Calculated properties

Within r²SCAN, BaNdO(BO3) (Pmc21) is found to have a formation energy per atom of -3.23 eV/atom.
CsNb3Te6 (P-1) was studied in r²SCAN, where its formation energy per atom equals -0.70 eV/atom.
Sc₂PCl₂ (R3̄m) was studied in r²SCAN+rVV10, where its formation energy per atom equals -2.16 eV/atom.
NbNS (P2₁/m) was studied in r²SCAN+rVV10, where its formation energy per atom equals -1.06 eV/atom.
Be₂VO₃F₃ (I2₁2₁2₁) was studied in r²SCAN, where its formation energy per atom equals -3.02 eV/atom.
Within r²SCAN, Nb₄NiGe (P4/mcc) is found to have a formation energy per atom of -0.30 eV/atom.
Within r²SCAN, wolframite-type InVO₄ is found to have a formation energy per atom of -2.22 eV/atom.
Ta2GaC MAX phase (P63/mmc) was studied in r²SCAN, where its formation energy per atom equals -0.58 eV/atom.
PbZr(PO4)2 (I-4m2) was studied in r²SCAN, where its formation energy per atom equals -2.52 eV/atom.
Within r²SCAN, MgMn₂Bi₂ (P3̄m1) is found to have a formation energy per atom of -0.05 eV/atom.
Cs₂NaGaP₂ (Ibam) was studied in r²SCAN+rVV10, where its formation energy per atom equals -0.63 eV/atom.
Within r²SCAN, ScPd₂Ga (Fm3̄m) is found to have a formation energy per atom of -0.88 eV/atom.
Within r²SCAN, Li₆Au₃In₂Sb (I4̄m2) is found to have a formation energy per atom of -0.55 eV/atom.
VO₂(OH) (Cc) was studied in r²SCAN+rVV10, where its formation energy per atom equals -2.04 eV/atom.
Within r²SCAN, ZrOF₂·6H₂O (P2/m) is found to have a formation energy per atom of -1.54 eV/atom.
Na3AgS2 (Ibam) was studied in r²SCAN+rVV10, where its formation energy per atom equals -1.01 eV/atom.
ZrPtGa (P-62m) was studied in r²SCAN, where its formation energy per atom equals -1.07 eV/atom.
Within r²SCAN+rVV10, KNaTeO₃ (R3c) is found to have a formation energy per atom of -1.62 eV/atom.
LiLuZnN₂ (P3m1) was studied in r²SCAN, where its formation energy per atom equals -1.03 eV/atom.
Within LDA, LaTiNbO6 (Pna21) is found to have a formation energy per atom of -3.47 eV/atom.
Within r²SCAN, tetragonal YSi₂ is found to have a formation energy per atom of -0.57 eV/atom.
Within PBEsol, Pd3Si (I4/mcm) is found to have a formation energy per atom of -0.60 eV/atom. As measured, Pd3Si (Pnma) has a formation enthalpy of -253 kJ/mol (298 K).
Ag₂Te (P2₁/c) was studied in HSE06, where its formation energy per atom equals -0.17 eV/atom. In the lab, it shows a formation enthalpy of -37.3 kJ/mol.
Within r²SCAN, Ba3Nb2O8 (R-3m) is found to have a formation energy per atom of -2.73 eV/atom.